Calculated properties

According to PBEsol, Rb2K2CdP2 (R-3m) (remark: doubtful) has a mean electronic dielectric constant ε_∞ of 5.077, an orientation-averaged phonon thermal conductivity at 300 K of 0.773 W m-1 K-1, a 300 K lattice thermal conductivity (LTC) transverse to the c axis of 0.784 W m-1 K-1, a lattice contribution to the c-axis thermal conductivity at 300 K of 0.752 W m-1 K-1, a mean κ_lat of the monoisotopic crystal at T = 300 K of 0.776 W m-1 K-1 and an isotropically averaged refractive index n(λ → ∞) of 2.253.

At the r²SCAN level, CaCuRuGe2 (I-4m2) shows a heat of formation of -0.43 eV per atom.

At the r²SCAN level, the cadmium hafnium oxide Cd6HfO8 (#225) (remark: without LO-TO splitting) shows a highest optical phonon frequency at Γ of 599 cm-1.

At the r²SCAN level, the magnesium cadmium zinc selenide MgCd2Zn2Se5 (#44) shows a heat of formation of -0.92 eV per atom.

At the HSE12s level, Ag4CuNCl2 (#71) shows an average volume per atom of 20.6 Å³ per atom.

As measured, Zr2Al (phase not stated) has a resistivity of 80 μΩ cm (293 K). According to PBEsol, Zr2Al (I4/mcm) has a room-temperature resistivity of 49.0 μΩ·cm.

According to PBEsol, CdZn3TeS3 (Amm2) has a heat of formation of -0.58 eV per atom.

At the optB88-vdW level, BaGeS2 (#6) shows an average electron effective mass of 0.94 m_0.

At the HSE06 level, TiTaZrAl5 intermetallic (#123) shows an average volume per atom of 16.7 Å³ per atom.

According to WC, the cadmium gallium selenide CdGa2Se4 (#111) has a heat of formation of -0.58 eV per atom.

At the HSE06 level, Be3ZnS2Se2 (#160) shows a calculated minimum direct band gap of 3.817 eV.

At the HSE06 level, BaAg2SiSe2Te2 (#5) shows an average volume per atom of 29.6 Å³ per atom.

According to HSE06, the rubidium zinc iodide RbZnI3 (#36) has a highest zone-center phonon frequency of the computed cell of 191.4 cm-1.

At the HSE06 level, AlB4N5 (I-4m2) shows a calculated minimum direct band gap of 5.096 eV.

At the HSE12s level, NiCuSn4 intermetallic (#123) (+3.6% shear strain between [110] and [001]) (remark: doubtful) shows an elastic strain energy of 2.034 meV per atom.

Experiment gives BaGe2 (orthorhombic, Pnma) a band gap of 1.0 eV. According to HSE06, the barium germanide BaGe2 (#164) has a calculated energy gap of 0.00 eV.

At the rVV10 level, the niobium tungsten selenide NbWSe4 (#8) shows a near-Fermi-level density of states (DOS, window half-width ≈ 0.2 eV) of 0.459 states/eV per atom, a modulus of rigidity (Hill average) of 26.91 GPa, a Young's modulus (Voigt–Reuss–Hill average) of 68.88 GPa and a ν_VRH of 0.280.

According to HISS, Sr2InO3F (#129) has a calculated minimum direct band gap of 5.628 eV, a directionally averaged hole effective mass (harmonic mean) of 0.750 m_0, a modulus of rigidity (Hill average) of 33.87 GPa, a Young's modulus (Voigt–Reuss–Hill average) of 91.91 GPa, a C11 of 161.1 GPa and a C12 of 94.75 GPa.

According to PBEsol, TiMo7 intermetallic (#123) has a near-Fermi-level density of states (DOS, window half-width ≈ 0.2 eV) of 0.509 states/eV per atom.

According to HSE06, the cobalt gallium germanide CoGaGe (#216) has a heat of formation of 0.03 eV per atom.

According to HSE06, Ga2SbS4 (I4/m) (+0.8% biaxial strain in the (001) plane) (remark: doubtful: a missing or small moment may come from starting with too little spin, or none) has a calculated energy gap of 0.00 eV.

At the HSEsol level, Au7Ga intermetallic (#225) shows a calculated energy gap of 0.00 eV.

According to PET-OMAD-S (machine-learned potential), HfPt2Ga intermetallic (#194) (+0.75% biaxial strain in the (11-20) plane) has a lowest optical-branch frequency at the BZ center (negative for an imaginary mode) of 57.16 cm-1.

According to PBEsol, Ti6PtAl (Pm-3) (remark: doubtful) has a room-temperature resistivity of 91.0 μΩ·cm.

According to r²SCAN, BaCuGa (P4/nmm) (on the lattice of BaPdGa) has a near-Fermi-level density of states (DOS, window half-width ≈ 0.2 eV) of 0.915 states/eV per atom, a polarization-averaged intraband plasma energy of 3.186 eV, a basal-plane Drude plasma energy ħω_p of 3.732 eV, an unscreened plasma frequency along c of 1.613 eV, a ρ_0λ averaged over transport directions of 18.58 10⁻¹⁶ Ω m² and a resistivity–mean free path product in the basal plane of 13.75 10⁻¹⁶ Ω m².

At the N12 level, TaPd2 intermetallic (#139) shows a near-Fermi-level density of states (DOS, window half-width ≈ 0.2 eV) of 0.564 states/eV per atom and an average Fermi velocity of 3.732 10⁵ m/s.

According to HSE06, HfAgPtZn intermetallic (#119) has a lowest optical-branch frequency at the BZ center (negative for an imaginary mode) of 82.01 cm-1.

According to PET-OMAD-S (machine-learned potential), PbSi4C5 (#82) has a C44 of 184.2 GPa, a ν_VRH of 0.202, a polycrystalline P-wave velocity of 8.274 km/s, a polycrystalline shear wave velocity of 5.056 km/s and an elastic-constant Debye temperature T_D of 735.4 K.

At the HISS level, MnPt8 intermetallic (#139) (+4.5% shear strain between [100] and [001]) (remark: doubtful) shows an elastic strain energy of 11.94 meV per atom and a τ of 5.672 GPa.

Measurements on GeBi2Te4 (R-3m) find a highest zone-centre phonon of 159.8 cm⁻¹ (single crystal, 4 K, Raman scattering). At the LDA level, GeBi2Te4 (R-3m) (remark: without LO-TO splitting) shows a highest optical phonon frequency at Γ of 153 cm-1.

According to SevenNet-l3i5 (machine-learned potential), KLi2PO3S (#8) has a bulk modulus K of 27 GPa.

According to N12, Cs6OTe2 (#225) has a directionally averaged hole effective mass (harmonic mean) of 0.590 m_0.